Simulation summary

According to PBE+D3(BJ), W4SeS7 (Cm) ((100) in-plane biaxial strain of -1%) has a volume of 17.4 Å³/atom.
At the PET-OMat-S (machine-learned potential) level, Ba (I4/mmm) shows a volume of 64.2 Å³/atom. Experimentally, Ba (Im-3m) has a volume of 63.44 Å³/atom (300 K, diffraction).